1. SrCaSbI (Pmmm): PET-OMAD-S (machine-learned potential) (remark: without LO-TO splitting) ω_max(Γ) 164 cm-1
2. LaAgAl3 (I4mm), in the unit cell of LaCuAl3: DFT-PBE density of states N(E) averaged over approximately E_F ± 0.2 eV 0.269 states/eV per atom
3. SiGe (P3m1): GW (G0W0 from PBE) theoretical band gap E_g 0.7 eV [experimental value: Si0.5Ge0.5 (alloy, amorphous): optical gap 1.43 eV (film, hydrogenated a-Si,Ge:H, about 50 at.% Ge, magnetron sputtered, Tauc plot)]
4. TaVSe5 (Pm), (001) in-plane biaxial strain of +1%: HSE03 theoretical band gap E_g 0.6 eV
5. STO (SrTiO3) (P63/mmc): DFT-PBEsol orientationally averaged effective hole mass (harmonic average) 1.472 m₀
6. scandium nitride (ScN) (P63/mmc), starting from the P63/mmc structure: MACE-MPA-0 (machine-learned potential) formation enthalpy -1.7 eV atom⁻¹ [experimental value: ScN (Fm-3m): formation enthalpy -75 kcal/mol (298 K)]
7. gallium nitride (GaN), (0001) in-plane biaxial strain of +3%: PET-OMAD-S (machine-learned potential) E(ε) − E(0) 24.46 meV per atom, mean in-plane stress (negative in compression) 10.85 GPa
8. Sn4C3Ge (P3m1), (11-20) in-plane biaxial strain of -1.5%: DFT (LDA) density of states N(E) averaged over approximately E_F ± 0.2 eV 0.134 states/eV per atom, E(ε) − E(0) 5.456 meV per atom, mean in-plane stress (negative in compression) -3.501 GPa
9. silicon carbide (SiC) (Pmm2), (100) in-plane biaxial strain of +4.5%: SevenNet-0 (machine-learned potential) (remark: doubtful: it relaxed to a cell whose proportions differ from the given one's by over 8%) average volume per atom 11 A^3/atom [experimental value: unstrained SiC (R3m): volume 10.35 Å³/atom (diffraction)]
10. SnC3 (P-4m2): DFT-PBE formation enthalpy 1.5 eV atom⁻¹
11. Sc2Mn3O8 (Cmce): DFT (r2SCAN) net spin moment 0.8 μ_B/atom
12. SrAg4CdO4 (C2): DFT-PBE calculated density 6.080 g/cm^3, average nearest-neighbor distance ⟨d_NN⟩ 2.126 angstrom, a 8.893 angstrom, unit-cell edge length b 9.164 angstrom, unit-cell parameter c 6.341 angstrom, conventional-cell β 132.7 deg
13. LiBiCl6 (R-3): DFT-PBEsol second-order elastic constant C33 35.70 GPa, second-order elastic constant C44 9.06 GPa, polycrystalline Poisson's ratio ν (Hill average) 0.276, polycrystalline longitudinal sound velocity 2.655 km/s, S-wave velocity of the polycrystalline material 1.477 km/s, θ_D from elastic constants 168.5 K
14. ordered Zr0.25Ti0.75N (C2/m), uniaxial strain ∥ [001]: +1.5%: DFT-PBE average volume per atom 10 A^3/atom
15. Sn2SiC (R3m): DFT (LDA) calculated density 5.607 g/cm^3, average nearest-neighbor distance ⟨d_NN⟩ 2.134 angstrom, a 3.837 angstrom, unit-cell parameter c 19.34 angstrom, mean radius of the first coordination shell around the tin site 2.456 angstrom
16. NaLaZr2O6 (I-42m): DFT-PBEsol theoretical band gap E_g 3.5 eV
17. MgCdZn2S4 (P3m1), uniaxial strain ∥ [0001]: -3%: DFT-PBE avg. transverse strain ε_T 0.877 %
18. Ga3PAsSb (Imm2): PET-MAD-S 1.6 (machine-learned potential) lowest q = 0 optical phonon frequency ν_opt (minus sign if imaginary) 67.85 cm-1
19. Ir2TlPb2 (P-3m1), uniaxial strain ∥ [0001]: -1.2%: DFT-PBEsol a 4.726 angstrom, unit-cell parameter c 5.518 angstrom, calculated density 15.61 g/cm^3, average nearest-neighbor distance ⟨d_NN⟩ 2.778 angstrom, minimum first-shell coordination distance d_min of Pb 2.757 angstrom, largest Pb–ligand distance in the first coordination shell 3.322 angstrom
20. Sb2MnFeO6 (R3): DFT-PBEsol formation enthalpy -1.4 eV atom⁻¹
21. Tl4Ga4SSe7 (Pm), +3% biaxial strain in the (001) plane, other dimensions held: r²SCAN+rVV10 E(ε) − E(0) 13.49 meV per atom, mean in-plane stress (negative in compression) 2.504 GPa
22. Ga2NP (P3m1), (0001) in-plane biaxial strain of -3.6%: DFT-PBEsol a 3.376 angstrom, unit-cell parameter c 5.946 angstrom, calculated density 5.216 g/cm^3, average nearest-neighbor distance ⟨d_NN⟩ 2.039 angstrom, minimum first-shell coordination distance d_min of P 2.225 angstrom, largest P–ligand distance in the first coordination shell 2.352 angstrom
23. Rb2AgSbO4 (P21/m): DFT-PBEsol average volume per atom 21 A^3/atom
24. BiSbS3 (Immm), pressure: 2 GPa: rev-vdW-DF2 (remark: doubtful) density of states N(E) averaged over approximately E_F ± 0.2 eV 0.351 states/eV per atom